Simulation summary

isotropic Eliashberg theory in r2SCAN gives ScCuSi in P-62m a superconducting temperature by isotropic Eliashberg theory of 0.0 K.
r2SCAN meta-GGA gives Li2CuSn in F-43m a formation energy of -0.3 eV/atom.
r2SCAN+rVV10 predicts that La4SiO2 in R-3m has a ratio of the second-greatest to the greatest of the three principal plasma energies of 1, a share of sunlight that a flat surface absorbs of 45 %, a transmittance of daylight through a film 200 nm thick of 0.00 %, a plasmonic quality −ε1/ε2 at 555 nm of 0.47, a reflectance at 555 nm of 53 % and a contrast of the reflectance between polarisations at 555 nm of 8 points.
r2SCAN meta-GGA gives In7Sn2 in P-31m a volume of 27 Å³/atom.
r2SCAN meta-GGA gives Sc10Ge3Te3 in P-62m a formation energy of -0.9 eV/atom.
r2SCAN+rVV10 predicts that SrLa4Te5 in I4/mmm has a volume of 34 Å³/atom.
anisotropic Eliashberg theory in PBEsol predicts that 1T-TiSe2 in P-3m1 has a superconducting temperature by anisotropic Eliashberg theory of 2.0 K.
r2SCAN, of the electrons alone, at long wavelengths gives Cs2Li3GaO4 in Ibam a birefringence of 0.032 and a refractive index of 1.793.
HSE06 hybrid DFT predicts that double perovskite barium magnesium tungstate in Fm-3m has a magnetic moment of 0.0 μB/atom.
Measurements on Bi4Te3 (R-3m) find a volume of 34.22 Å³/atom (diffraction). r2SCAN+rVV10 predicts that pilsenite (Bi4Te3) in R-3m has a volume of 35 Å³/atom.
r2SCAN meta-GGA gives Sc2TiO5 in Amm2 a magnetic moment of 0.0 μB/atom.
r2SCAN meta-GGA predicts that Y3InN in Pm-3m has a spin polarisation of the current, negative for the minority spin of 0.00 %, a lowest plasma frequency of any direction of 3.13 eV, a highest plasma frequency of any direction of 3.13 eV, a resistivity times mean free path of 23.1 10⁻¹⁶ Ω m², a resistivity times mean free path, along the best axis of 23.1 10⁻¹⁶ Ω m² and a resistivity times mean free path, along the worst axis of 23.1 10⁻¹⁶ Ω m².
r2SCAN meta-GGA predicts that a (10-10) slab of BaGa(BO3)F2 in P63/m has a surface energy of 0.9 J/m2.
r2SCAN, for the best-conducting or the mean polarisation gives TiOF (titanium(III) oxyfluoride) in P4/mmm (wavelength: 633, thickness: 10) an energy of the lowest plasmon for the best-conducting or the mean polarisation of 3.13 eV.
Measurements on SrGa2Te4 (Cccm) find a volume of 32.54 Å³/atom (diffraction). r2SCAN+rVV10 predicts that SrGa2Te4 in Cccm has a volume of 33 Å³/atom.
r2SCAN meta-GGA predicts that columbite calcium metaniobate has a magnetic moment of 0.0 μB/atom.
HSE06 with spin-orbit coupling where it matters, over all directions predicts that Ag4HgGe2S7 in Cc has an electron effective mass of 0.20 m_e.
DFT (PBEsol) predicts that Sc4Se3S2 in C2/m (wavelength: 555, thickness: 200) has a redness a* of -3, a yellowness b* of -10, a chroma C* of 10, a share of sunlight that a flat surface absorbs of 62 %, a transmittance of daylight through a film 200 nm thick of 6 % and a width of the hyperbolic range of photon energy of 0.00 eV.
Boltzmann equation in r2SCAN predicts that Na4SnGe2S6 in C2 has a share of the lattice thermal conductivity that is tunnelling between modes at 300 K by the Boltzmann equation in r2SCAN of 33.11 %, a ratio of the best direction's lattice thermal conductivity to the worst's at 300 K by the Boltzmann equation in r2SCAN of 1.66, a lattice thermal conductivity in r2SCAN at 300 K in the worst direction of 0.619 W/(m K), a mean width of the phonons, as a share of their frequency, at 300 K by the Boltzmann equation in r2SCAN of 6.15 % and a mean lattice thermal conductivity at 300 K by the Boltzmann equation in r2SCAN of 0.77 W/(m K).
r2SCAN+rVV10 predicts that a (0001) slab of Bi2Sb2Te3Se3 in R3m has a surface energy of 0.2 J/m2.
DFT (PBEsol) predicts that Nd4AsTe3 in Cmmm (remark: 4f moments left out) has a magnetic moment of 0.0 μB/atom.
r2SCAN meta-GGA predicts that CaYZn10 in Pmmm has a formation energy of -0.3 eV/atom.
r2SCAN's bands with HSE06's correction to the gap (with spin-orbit coupling) predicts that Cd8Se7S in F-43m (temperature: 300, carriers: electrons, doping: 19) has a computed band gap with spin-orbit coupling of 1.41 eV.
r2SCAN meta-GGA gives a (21-30) slab of hexagonal Mn3Sn in P63/mmc a surface energy of 1.2 J/m2.